Formula & Space group & Case & Theory & Remark & Top optical phonon [cm-1] & lab value \\
\hline
NiKCsF$_6$ & F$\bar{4}$3m & - & DFT (PBE) & doubtful; without LO-TO splitting & 601 & - \\
In$_3$Ni & P4/mmm & - & DFT (PBE) & without LO-TO splitting & 141 & - \\
PdRb$_2$Te$_2$ & Immm & under biaxial strain of +3% in the (001) plane, other dimensions fixed & PET-OMat-S (machine-learned potential) & without LO-TO splitting & 175 & - \\
Co2NiSi6 & I4/mmm & +2.4% biaxial strain in the (001) plane & PET-OMat-S (machine-learned potential) & without LO-TO splitting & 396 & - \\
PbSn & R-3m & +3% biaxial strain in the (10-10) plane & DFT-LDA & without LO-TO splitting & 87 & - \\
Zn$_3$Cd$_3$S$_5$Se & Cm & - & Stillinger-Weber (force field) & without LO-TO splitting & 438 & - \\
Cd$_2$Mg$_2$S$_3$Se & P3m1 & - & SevenNet-l3i5 (machine-learned potential) & without LO-TO splitting & 344 & - \\
InMgTe$_2$I & P2/m & - & PET-MAD-S 1.6 (machine-learned potential) & without LO-TO splitting & 269 & - \\
LiBr & - & sheet & PBE+D4 & without LO-TO splitting & 327 & - \\
GeP$_2$Se$_4$ & I$\bar{4}$m2 & - & MACE-MPA-0 (machine-learned potential) & without LO-TO splitting & 211 & - \\
Bi$_4$Ga$_3$Al & P$\bar{4}$3m & - & PET-MAD-S 1.6 (machine-learned potential) & without LO-TO splitting & 277 & - \\
Cd$_4$Te$_3$Se & P$\bar{4}$3m & (111)-plane biaxial strain: +3% & PET-OMAD-S (machine-learned potential) & without LO-TO splitting & 158 & - \\
Y$_2$Si$_3$As$_4$O$_3$ & P$\bar{4}$2$_1$m & - & SevenNet-0 (machine-learned potential) & without LO-TO splitting & 731 & - \\
S & P3$_2$21 & - & DFT (PBE) & without LO-TO splitting & 487 & S (orthorhombic (rhombic), Fddd): highest zone-centre phonon = 473 cm⁻¹ (polycrystal, 300 K, Raman-active Ag internal mode, Raman scattering) \\
ZnSiN$_2$ & P3m1 & (0001)-plane biaxial strain: -0.75% & DFT (PBEsol) & without LO-TO splitting & 1009 & - \\
Rh2O3 & R-3c & +1.6% biaxial strain in the (0001) plane, other dimensions held & r2SCAN meta-GGA & without LO-TO splitting & 591 & - \\
In$_2$Ga & P$\bar{3}$m1 & - & DFT (PBEsol) & without LO-TO splitting & 118 & - \\
NbYCd$_2$O$_6$ & Cc & - & MACE-MPA-0 (machine-learned potential) & without LO-TO splitting & 714 & - \\
AlScN$_2$ & P4/mmm & - & SevenNet-l3i5 (machine-learned potential) & without LO-TO splitting & 598 & - \\
FeCo2NiB4 & Pm & - & PET-OMat-S (machine-learned potential) & without LO-TO splitting & 722 & - \\
NbV$_5$C$_3$N$_3$ & P3m1 & - & MACE-MPA-0 (machine-learned potential) & without LO-TO splitting & 600 & - \\
Sn$_3$Ge & P$\bar{4}$m2 & under biaxial strain of -2.4% in the (001) plane, other dimensions fixed & DFT (PBE) & without LO-TO splitting & 213 & - \\
niningerite (MgS) & - & under an applied pressure of 10 GPa & PET-OMAD-S (machine-learned potential) & without LO-TO splitting & 329 & MgS (Fm-3m) at ambient pressure: highest zone-centre phonon = 240 cm⁻¹ (infrared spectroscopy) \\
Al$_6$N$_5$Sb & P3m1 & - & SevenNet-0 (machine-learned potential) & without LO-TO splitting & 739 & - \\
LaLiCs$_2$F$_6$ & Fm$\bar{3}$m & - & DFT (PBEsol) & without LO-TO splitting & 440 & - \\
CuIn4 & I4/mmm & - & SevenNet-l3i5 (machine-learned potential) & without LO-TO splitting & 114 & - \\
TiSi & Cmmm & under biaxial strain of +1% in the (010) plane, other dimensions fixed & optB86b-vdW & without LO-TO splitting & 343 & - \\
GeS$_2$ & Ibam & - & r2SCAN+D3(BJ) & without LO-TO splitting & 457 & - \\
Mg$_2$GeO$_4$ & Fd$\bar{3}$m & (110)-plane biaxial strain: -1% & DFT (PBEsol) & without LO-TO splitting & 758 & unstrained Mg2GeO4 (Fd-3m): highest zone-centre phonon = 777 cm⁻¹ (powder, Raman) \\
Y$_2$GeSiO$_7$ & Cm & - & DFT (PBE) & without LO-TO splitting & 989 & - \\
TiZrHf$_2$Si$_4$ & Pmm2 & - & PET-OMat-S (machine-learned potential) & without LO-TO splitting & 359 & - \\
ZrSi & F$\bar{4}$3m & under an applied pressure of 12 GPa & MACE-MPA-0 (machine-learned potential) & without LO-TO splitting & 375 & - \\